DFT results

1. HfSe6Sn2 [C2/m], two-dimensional crystal, 1-layer: PBE+D3(BJ) ionization potential 5.82 eV
2. gallium antimonide (GaSb), (110)-cut slab, approx. thickness 9 Å, As instead of the outermost Sb: RPBE+D3 ionization potential 4.65 eV
3. boron phosphide (BP), two-dimensional crystal: HSE06@PBE ionization potential 5.34 eV
4. NbO4Ti(100) surface [P-421m], slab thickness = 9.5 Å: DFT-r2SCAN ionization potential 4.87 eV
5. Pb3SSe2(001) surface [Immm], slab thickness = 12.8 Å: DFT-HSE06 ionization potential 5.03 eV
6. PdPtS2Se2 [Pc], two-dimensional crystal, 1-layer: HSE06@PBE ionization potential 5.97 eV
7. ordered GeS0.5Se0.5 [Pmc21], two-dimensional crystal, 1-layer: vdW-DF ionization potential 4.68 eV; vs expt.: GeS0.5Se0.5 (alloy, Pnma): ionisation energy 5.6 eV (XPS)
8. thallium monoselenide (TlSe) [I4/mcm], (101) face, slab thickness = 7.8 Å: DFT (LDA) ionization potential 5.00 eV
9. CaCdF4(100) surface [C2/m], slab thickness = 12.5 Å: DFT-PBEsol ionization potential 8.05 eV
10. ordered CdS0.5Se0.5(100) surface [Pmn21], slab thickness = 6.2 Å: HSE06@PBE ionization potential 6.50 eV
11. CdSeSn2Te2(010) surface [P21/m], slab thickness = 4.4 Å: DFT-PBE ionization potential 4.98 eV
12. InGaPAs [Cm], (010) surface, 10.3 Å film: PW91 ionization potential 5.00 eV
13. Ga3In3S3SeTe2, two-dimensional crystal: DFT (LDA) (remark: doubtful) ionization potential 5.61 eV
14. rock-salt strontium sulfide(001) surface [Fm-3m], slab thickness = 12.0 Å: PBE+D3(BJ) ionization potential 4.53 eV
15. ScGaN2 [P3m1], (11-20) surface, 8.4 Å film: LAK ionization potential 4.53 eV
16. zinc-blende beryllium telluride(110) surface, slab thickness = 9.9 Å: DFT-HSE06 ionization potential 5.75 eV
17. AlGa2N3(100) surface [Imm2], slab thickness = 6.3 Å: DFT-r2SCAN ionization potential 5.93 eV
18. alpha-quartz SiO2 [P3221], (0001) surface, 10.9 Å film: DFT-r2SCAN ionization potential 8.69 eV; vs expt.: SiO2 (amorphous): ionisation energy 9.4 eV
19. GeSi3 [Pmc21], (010) surface, 6.7 Å film, hydrogen-capped: DFT (LDA) ionization potential 4.70 eV
20. CGe6Si(11-20) surface [P3m1], slab thickness = 9.6 Å: DFT-r2SCAN ionization potential 4.59 eV
21. 3C-SiC [F-43m], (110) surface, 6.2 Å film, hydrogen-capped: optB88-vdW ionization potential 5.42 eV
22. CaF2 [Pnma], (001) surface, 13.9 Å film: DFT-PBE ionization potential 7.62 eV; vs expt.: CaF2 (Fm-3m): ionisation energy 11.96 eV (printed as work function, Fermi energy plus half the gap)
23. MgCO3 [Pnma], (110) surface, 9.4 Å film: DFT (LDA) ionization potential 6.62 eV
24. ordered InTe0.5S0.5, two-dimensional crystal: PBE+D3(BJ) (remark: doubtful) ionization potential 5.04 eV
25. Al3As4B(11-20) surface [R3m], slab thickness = 3.8 Å: DFT (LDA) ionization potential 5.61 eV
26. indium monotelluride (InTe) [I4/mcm], (101) face, slab thickness = 5.4 Å: DFT-PBEsol ionization potential 4.67 eV
27. ZnO [P42/mnm], (100) surface, 5.5 Å film: DFT-PBEsol ionization potential 5.45 eV; vs expt.: ZnO (P63mc): ionisation energy 7.3 eV (n-type, depends on adsorbed gases)
28. wurtzite ZnS [P63mc], (10-10) surface, 13.1 Å film: HSE06@PBE ionization potential 6.79 eV; vs expt.: ZnS (phase not stated): ionisation energy 7.5 eV (photothreshold)
29. HfO4Sn(010) surface [Cmmm], slab thickness = 6.8 Å: DFT-PBEsol ionization potential 7.59 eV
30. ferroelectric LiTaO3 [R3c], (11-20) surface, 5.1 Å film: DFT-PBEsol ionization potential 6.35 eV
31. PbCO3, (010) film, about 8 Å thick: PW91 ionization potential 6.61 eV
32. BiIO2Sr(100) surface [Cmcm], slab thickness = 5.9 Å: HSEsol ionization potential 7.13 eV